Calculated properties

Calculations on Zr2Si (I4/mcm) with r2SCAN+rVV10 yield a V/N of 19.3 Å^3/atom. When it is measured, the volume is 19.39 Å³/atom (diffraction).

With r2SCAN meta-GGA, we obtain for rhombohedral perovskite LaAlO3 a V/N of 10.9 Å^3/atom. As measured, LaAlO3 (R-3c) has a volume of 11.05 Å³/atom (diffraction).